First-principles data

- Co2 Ga1 Ru1 (space group No. 225): GGA-PBEsol electronic DOS in a window of about ±0.2 eV centered on the Fermi energy 0.763 states/eV per atom, average electron speed at the Fermi level 3.135 10⁵ m/s, spin polarisation near the Fermi level -25.88 %, modulus of rigidity (Hill average) 68.82 GPa, E$_{VRH}$ 187.0 GPa, C$_{11}$ 255.8 GPa
- Cs1 K1 Se1 (space group No. 131): RS-DDH calculated bandgap 3.24 eV
- ordered CdSe$_{0.5}$S$_{0.5}$ (space group No. 65): PBEsol+D3(BJ) (remark: doubtful) ⟨ε$_∞$⟩ 6.755, directionally averaged long-wavelength refractive index 2.599 [experiment: CdSe0.5S0.5 (alloy, P63mc): refractive index = 2.35 (film, transmission)]
- ordered Cs$_{0.5}$K$_{0.5}$Na$_{0.75}$Li$_{0.25}$Te (space group No. 42): vdW-DF2 V/N 39.0 A^3/atom